DFT results

compound	space group	system	experimental value	functional	remark	result
trigonal AlGa2P3	P3m1, trigonal	-1.2% [1-100] uniaxial strain	-	HSE06@PBE	-	theoretical VBM–CBM gap 2.1 eV
cubic boron nitride	Fm-3m, cubic	-	BN (hexagonal, P63/mmc): band gap 6.4 eV (approximate)	HSE06@PBE	-	theoretical VBM–CBM gap 2.2 eV
gallium(II) sulfide	-	2D form, +1.5% in-plane uniaxial strain perpendicular to the shortest lattice vector	-	PBE0@PBE	-	theoretical VBM–CBM gap 3.8 eV
orthorhombic Ge2N2O	Cmc21, orthorhombic	-	-	DFT (PBEsol)	-	theoretical VBM–CBM gap 2.8 eV
CdI2-type FeBr2	P-3m1	-	ordered moment 4.4 μB (CdI2-type, for Fe)	LDA (VWN)	-	DOS near EF (about ±0.2 eV) 1.019 states/eV per atom; average Fermi velocity 1.092 10⁵ m/s; spin polarization near the Fermi level -100 %; largest on-site spin moment 3.463 μ_B
monoclinic CaCH2O3Cl	C2/m, monoclinic	under biaxial strain of -1% in the (001) plane	-	DFT (PBEsol)	-	maximum first-shell bond length around oxygen 1.263 angstrom; out-of-plane strain ε⊥ for the (001) orientation 0.885 %
B1 hafnium carbide	-	-	bulk modulus 241 GPa (298 K)	AM05	-	bulk modulus K 258 GPa
tetragonal Ba3HfO7Zr	I4mm, tetragonal	-	-	MACE-MPA-0 (machine-learned potential)	-	formation energy -3.3 eV/atom
orthorhombic chromium monoboride	-	uniaxial strain ∥ [010]: +2%, transverse dimensions constant	-	r2SCAN meta-GGA	-	DOS near EF (about ±0.2 eV) 0.622 states/eV per atom; average Fermi velocity 3.536 10⁵ m/s; energy relative to the unstrained structure 6.388 meV/atom; uniaxial stress σ (positive in tension) 11.88 GPa
Al3N2As	P3m1	-	-	r2SCAN meta-GGA	doubtful: it includes the strain energy of another functional's geometry	formation energy -0.9 eV/atom
monoclinic GaInO3	Cm, monoclinic	-	-	DFT (PBEsol)	-	formation energy -1.7 eV/atom
tetragonal InO6PSr2	P4/mmm, tetragonal	-	-	HSE06 hybrid DFT	-	theoretical Eg^dir 3.465 eV
tetragonal BiLu5Ni2	I4/mcm, tetragonal	-	-	DFT (PBE)	-	a-axis lattice constant 7.486 angstrom; unit cell dimension c 13.42 angstrom
CuPt-type GaInP2	-	under biaxial strain of +1% in the (0001) plane	-	DFT-LDA	-	lowest ω_opt(Γ) (< 0 if imaginary) 63.33 1/cm
monoclinic Cd3Se4Zn	Pm, monoclinic	-	-	HSE06@PBE	-	theoretical VBM–CBM gap 1.6 eV
MoSnTe4	-	2D form	-	DFT (PBE)	-	DOS near EF (about ±0.2 eV) 0.719 states/eV per atom